Simulation summary

B1 strontium monotelluride / GGA-PBEsol / calculated band gap: 1.55 eV [measured: smallest direct gap 3.6 eV (optical spectroscopy)]
Mg-Rh-Bi compound Mg5Rh6Bi, (010)-oriented film, about 13 Å thick ({110} on the underlying cubic axes) / HSE06 / calculated band gap: 0.00 eV
monoclinic barium copper germanide (BaCu2Ge) (C2/m) / r2SCAN+SOC / calculated band gap: 0.00 eV
monoclinic rubidium lutetium fluoride (Rb3LuF6) (C2/m), (010) surface plane, 13.1 Å film / HSE06 / calculated band gap: 7.28 eV
monoclinic TaO2 (tantalum(IV) oxide) (P2_1/c), (010) surface plane, 7.2 Å film / HSE06 / calculated band gap: 1.17 eV [measured: TaO2 (P42/mnm): band gap 0.3 eV (film, spectroscopic ellipsometry)]
Ag2Ga2SSe3 (C2) / HSEsol / calculated band gap: 1.53 eV
monoclinic BiSO3F(010) slab (P2_1/m), 14.2 Å film / HSEsol+SOC / calculated band gap: 3.20 eV
tetragonal Co-Cu-Ga compound Co5CuGa4 (P4/mmm) / HSEsol / calculated band gap: 0.00 eV
tetragonal Y-Pt-Al compound YPt5Al2(100) slab (I4/mmm), 8.1 Å film / GGA-PBEsol / calculated band gap: 0.00 eV
monoclinic copper bismuth sulfide (CuBi2S4) (C2/m) / HSE06 / calculated band gap: 0.00 eV
Ti2Ru (Cmcm), (001) surface, 11.0 Å film / HSE06 / calculated band gap: 0.00 eV
SrPtIn4 (Cmcm), (110) surface, 13.2 Å film / GGA-PBEsol / calculated band gap: 0.00 eV
trigonal tantalum titanium carbide (TaTi2C3) (P-3m1), (11-20) surface plane, 9.2 Å film / GGA-PBEsol / calculated band gap: 0.00 eV
MgAgCu (P4/nmm), (100) surface, 7.6 Å film / HSE06 / calculated band gap: 0.00 eV
tetragonal Ta-Mo-Mn-Ru compound TaMo2MnRu2 (I4/mmm) / HISS / calculated band gap: 0.00 eV
Ca-Mg-Al compound Ca3Mg2Al7, (100)-oriented film, about 14 Å thick (on the ordered crystal's own axes), with Sn for the outermost Al / LDA / calculated band gap: 0.00 eV
tetragonal TaVSi2AsP (P4mm) / GGA-PBEsol / calculated band gap: 0.00 eV
Co2PtPd (P4/nmm) / PBEsol+DMFT / calculated band gap: 0.00 eV
rhombohedral Ru-Ni-Cu compound RuNi2Cu(11-20) slab (R3m), 5.1 Å film / HSE06 / calculated band gap: 0.00 eV
orthorhombic zirconium nickel germanide (ZrNiGe) (Pnma), (001) surface plane, 10.9 Å film / HSE06 / calculated band gap: 0.00 eV
InBiS2, (100) film, about 12 Å thick (on the ordered crystal's own axes), with Se for the outermost S / GGA-PBEsol / calculated band gap: 0.00 eV
BaAuGa2, (001) film, about 14 Å thick (on the ordered crystal's own axes), with Cd for the outermost Ga / r²SCAN / calculated band gap: 0.00 eV
SnZrBr6 (C2/m) / HSE06+D3 / calculated band gap: 2.65 eV
tetragonal Pd-Ag compound Pd4Ag3(001) slab (I4/mmm), 14.0 Å film / HSE06 / calculated band gap: 0.00 eV